DFT results

r2SCAN meta-GGA predicts that Li2ScSbSe4 (space group P2/m) has a volume of 22.0 Å³ per atom. r2SCAN meta-GGA gives triclinic TaSeO5 (space group P1) a volume of 15.5 Å³ per atom. r2SCAN meta-GGA predicts that rhombohedral CuBiO2 (space group R-3m) has a volume of 17.2 Å³ per atom. r2SCAN meta-GGA predicts that tetragonal CuPt4Ca2P3 (space group P-4m2) has a volume of 17.1 Å³ per atom. r2SCAN+rVV10 gives monoclinic ZrCuAgTe3 (space group C2/m) a volume of 26.6 Å³ per atom. r2SCAN meta-GGA gives orthorhombic NiMn2Ge2 (space group Pmc21) a volume of 14.3 Å³ per atom. r2SCAN+rVV10 gives monoclinic dimethyltellurium diiodide (C2H6TeI2) (space group C2/c) a volume of 18.1 Å³ per atom. Measurements on it find a volume of 18.22 Å³/atom (120 K, diffraction). r2SCAN meta-GGA predicts that monoclinic Rh4NiLa7 (space group Cm) has a volume of 27.5 Å³ per atom. r2SCAN meta-GGA predicts that tetragonal Ga10PtCa2 (space group I4/mmm) has a volume of 19.2 Å³ per atom. r2SCAN meta-GGA gives monoclinic ReSm3O8 (space group P21/c) a volume of 12.8 Å³ per atom. As measured, it has a volume of 12.89 Å³/atom (diffraction). r2SCAN+rVV10 gives orthorhombic C6H6CrN4S2 (space group P212121) a volume of 12.8 Å³ per atom. As measured, it has a volume of 13.91 Å³/atom (295 K, diffraction). r2SCAN meta-GGA gives orthorhombic Mn5V6Si (space group Immm) a volume of 13.3 Å³ per atom. r2SCAN meta-GGA gives MgTa2Rh3Sb3 (space group Cc) a volume of 19.6 Å³ per atom. r2SCAN+rVV10 gives La6As3P2S (space group C2/m) a volume of 28.1 Å³ per atom. r2SCAN+rVV10 gives tetragonal TcKP (space group P4/nmm) a volume of 26.8 Å³ per atom. r2SCAN meta-GGA gives hexagonal In3Sr (space group P63/mmc) a volume of 28.9 Å³ per atom. r2SCAN meta-GGA predicts that Ti2IrPd (space group Fm-3m) has a volume of 15.2 Å³ per atom. r2SCAN meta-GGA predicts that Rb2IF7 (space group C2/c) has a volume of 17.0 Å³ per atom. r2SCAN+U gives triclinic NiHg2CuF8 (space group P-1) a volume of 13.1 Å³ per atom. r2SCAN+rVV10 gives MgTi3Se6 (space group P21/m) a volume of 21.3 Å³ per atom. r2SCAN+U predicts that tetragonal neptunium tetrachloride (NpCl4) (space group I41/amd) has a volume of 26.4 Å³ per atom. Measurements on NpCl4 (I41/amd) find a volume of 25.38 Å³/atom (diffraction). r2SCAN meta-GGA predicts that orthorhombic Sn2Al2Ba3 (space group Immm) has a volume of 36.1 Å³ per atom. As measured, it has a volume of 35.41 Å³/atom (diffraction). r2SCAN meta-GGA predicts that tetragonal Al4Ga2PtLa (space group P4/mmm) has a volume of 18.9 Å³ per atom. r2SCAN meta-GGA predicts that Sc2Mg3Ru (space group P4/mmm) has a volume of 20.9 Å³ per atom.